First-principles data

formula & space group & system & theory & calculated band gap [eV] & expt. \\
\hline
Cs$_2$K$_3$NaH$_4$Br$_2$ & Amm2 & - & DFT-HSE06 & 3.41 & - \\
ordered Hg$_{0.5}$Cd$_{0.5}$Te & Cm & - & r2SCAN0 & 1.53 & - \\
ordered In$_{0.75}$Ga$_{0.25}$N & I-42m & +2% equibiaxial strain in (001) & DFT (LDA) & 0.00 & - \\
ordered Si$_{0.125}$Ge$_{0.875}$ & P-4m2 & under 8 GPa pressure & mBJ & 0.89 & - \\
Rh$_3$PtAl$_4$ & Pmmm & under 6 GPa pressure & DFT-r2SCAN & 0.00 & - \\
CsGaSe$_2$ & C2/c & under 0.5 GPa pressure & r2SCAN50 & 6.02 & - \\
monoclinic Cu$_2$GeS$_3$ & - & +1.5% equibiaxial strain in (001) & HISS & 1.99 & unstrained Cu2GeS3 (Cc): band gap 1.59 eV (exciton photoluminescence) \\
Cu$_3$Ni & P6$_3$/mmc & - & DFT-HSE06 & 0.00 & Cu0.75Ni0.25 (alloy, Fm-3m): band gap 0 eV (metallic, no gap) \\
CaPbSe$_2$ & R-3m & - & optB88-vdW & 1.57 & - \\
SrNiSnN & P4/nmm & - & HSEsol+SOC & 0.00 & - \\
W3Ta2C5 & P-6m2 & on the lattice of W3Mo2C5 & DFT-PBEsol & 0.00 & - \\
argyrodite Li$_6$PO$_5$Cl & - & - & SOGGA & 5.44 & - \\
Lu2O2Te & P-3m1 & on the lattice of Lu2O2Se & HISS+SOC & 1.28 & - \\
In3PO7 & R3m & - & DFT-r2SCAN & 2.72 & - \\
YInBr6 & C2 & - & HSE06+D3 & 3.89 & - \\
B2 CoHf & - & - & HSE12 & 0.00 & - \\